Computed values

formula  symmetry  case  lab value  theory  remark  result
ordered Hf₀.₈Zr₀.₂S₂  C2/m  -  -  r²SCAN+D3(BJ)  -  heat of formation -1.9 eV per atom
ordered Hf₀.₅Ti₀.₅O₂  Pnc2  scandium atom occupying a titanium lattice site (Sc_{Ti}), substitution level 1/4  -  r2SCAN  -  unit cell dimension a 5.095 Å; b-axis length 4.779 Å; lattice parameter c 5.679 Å; average bond length at the dopant site (4 nearest neighbors) 2.056 Å; per-atom volume change ΔV/V_0 2.194 %
Ti2MoPd  Fm-3m  neutral Pd vacancy, 32-atom cell  -  r²SCAN+SOC  -  density of states N(E) averaged over approximately E_F ± 0.4 eV 0.591 states/eV per atom
B₂InP₂As  Pmm2  -  -  PBEsol  -  cell volume per atom 16 Å^3/atom
ZnSn₃O₄  Amm2  2D slab, layer count 3  -  HSE06+D3  -  theoretical smallest valence-to-conduction band gap at the same k-point 2.087 eV
BaMgBiF  P4/nmm  Ag substituting for Mg, 1 in 8  -  PBEsol  doubtful  total spin moment m_s of the cell 0.997 μB
Ti2ZnO  P21/m  neutral Ti interstitial, 32-atom cell  -  HSE06  -  density of states N(E) averaged over approximately E_F ± 0.4 eV 0.405 states/eV per atom
FeB  Cmcm  -  FeB (Pnma): ordered moment 1.1 μB (for Fe, 4 K, magnetisation)  AM05  doubtful: the result may owe much to the strain of another method's geometry  largest atomic spin magnetic moment 1.527 μB
LuCo2Ge2  I4/mmm  In substituting for Ge, 1 in 10  -  PBEsol  -  density of states N(E) averaged over approximately E_F ± 0.4 eV 0.647 states/eV per atom
Sn₂IrRhBa  P4/nmm  -  -  PBEsol  -  density of states N(E) averaged over approximately E_F ± 0.2 eV 0.739 states/eV per atom; Voigt–Reuss–Hill shear modulus 24.11 GPa; Young's modulus (Voigt–Reuss–Hill average) 67.08 GPa; C11 129.9 GPa; C12 79.97 GPa; C13 93.15 GPa
ZnTe  P6₄22  nickel atom occupying a zinc lattice site (Ni_{Zn}), substitution level 1/12  -  r2SCAN  -  unit cell dimension a 4.296 Å; lattice parameter c 9.618 Å; average bond length at the dopant site (4 nearest neighbors) 2.609 Å; per-atom volume change ΔV/V_0 -1.099 %
ordered W₀.₂₅Mo₀.₇₅S₁.₇₅Te₀.₂₅  Pm  -  -  DD-RSH-CAM  -  theoretical largest eigenvalue gap in the neighborhood of the Fermi level 1.141 eV; theoretical E_gap (HOMO-LUMO) 1.141 eV
CaSiN₂ (110) surface  I4̄2d  5.5 Å thick film  bulk CaSiN2 (Pbca): optical gap 4.5 eV (at an unstated temperature, by diffuse reflectance)  PBEsol  -  theoretical smallest valence-to-conduction band gap at the same k-point 2.521 eV
MnCaCl₄  -  aluminum atom occupying a manganese lattice site (Al_{Mn}) in a sheet, substitution level 1/6  -  r2SCAN  -  total spin moment m_s of the cell 24 μB; largest atomic spin magnetic moment 4.544 μB
K2NaMnCl6  I4/m  -  -  DD-PBE0  -  theoretical E_gap (HOMO-LUMO) 2.691 eV; largest atomic spin magnetic moment 3.835 μB
GaZnHf₄  P4/mcc  thallium atom occupying a gallium lattice site (Tl_{Ga}), substitution level 1/4  -  AM05  doubtful: it includes the strain energy of another functional's geometry  ΔE_sub 1.9 eV